LAK gives HfCrNO (R3m) a net spin moment of 0.25 μB/atom.
r2SCAN gives monoclinic YSc2N3 (#12) ((100)-plane biaxial strain: +3%, cell clamped out of plane) a mean nearest-neighbour (NN) spacing of 2.332 Å, a smallest first-neighbour distance of nitrogen of 2.306 Å and a longest N–neighbour distance in the first coordination sphere of 2.458 Å.
PBE gives tetragonal Hf2ZrNb2N5 (#107) an E_form of -1.47 eV atom⁻¹.
HSE06 gives tetragonal MgLa2TiO6 (#123) a computed E_g (direct) of 3.366 eV.
SevenNet-l3i5 (machine-learned potential) gives V2InC (P63/mmc) (+3% biaxial strain in the (0001) plane) a volume of 13.9 Å³/atom.
In experiments on CoAs (Cmcm), the volume is 13.43 Å³/atom (diffraction). r2SCAN predicts that hexagonal CoAs (#186) (remark: doubtful) has a volume of 14.9 Å³/atom.
rev-vdW-DF2 gives tetragonal CdGe2CuO4 (#99) (1 GPa) an a-axis lattice constant of 3.823 Å, a unit cell dimension c of 7.556 Å, a theoretical density of 5.793 g cm⁻³, a mean nearest-neighbour (NN) spacing of 2.065 Å and a ⟨d_NN⟩ (Ge site, 4-fold coordination) of 2.148 Å.
PBE predicts that hexagonal BTaC2 (#186) (fixed BVC2 cell) has a computed band gap of 0.00 eV.
r2SCAN predicts that monoclinic TaPtS4 (#10) (remark: doubtful: it includes the strain energy of another functional's geometry) has an E_form of -0.71 eV atom⁻¹.
PBEsol predicts that tetragonal Ba2HfZrO6 (#123) has a volume of 14.4 Å³/atom.
PBEsol predicts that tetragonal Cu3AsSe4 (#121) has a mean density of states in a window of roughly ±0.2 eV centred on E_F of 0.327 states/eV per atom.
r2SCAN predicts that hexagonal TiZr2 (#194) (remark: doubtful) has a volume of 22.2 Å³/atom.
revPBE predicts that a two-dimensional crystal of Sb2SeTe2 (isotropic in-plane strain of +1%) (remark: doubtful) has an electron affinity of 4.30 eV.
MACE-MPA-0 (machine-learned potential) predicts that orthorhombic CaMnSbBr (#25) (remark: not the ground state) has an E_form of -0.69 eV atom⁻¹.
PBE predicts that a two-dimensional crystal of VReSe2S2 (-0.5% in-plane uniaxial strain perpendicular to the shortest lattice vector) has an a-axis lattice constant of 3.203 Å, a b of 5.522 Å, a mean nearest-neighbour (NN) spacing of 2.395 Å, a vertical distance between the top and bottom atoms of 3.380 Å, a smallest first-neighbour distance of sulfur of 2.337 Å and a longest S–neighbour distance in the first coordination sphere of 2.381 Å.
PBE+D3(BJ) predicts that CuBr-IV (#129) (remark: doubtful) has a unit cell dimension c of 5.741 Å.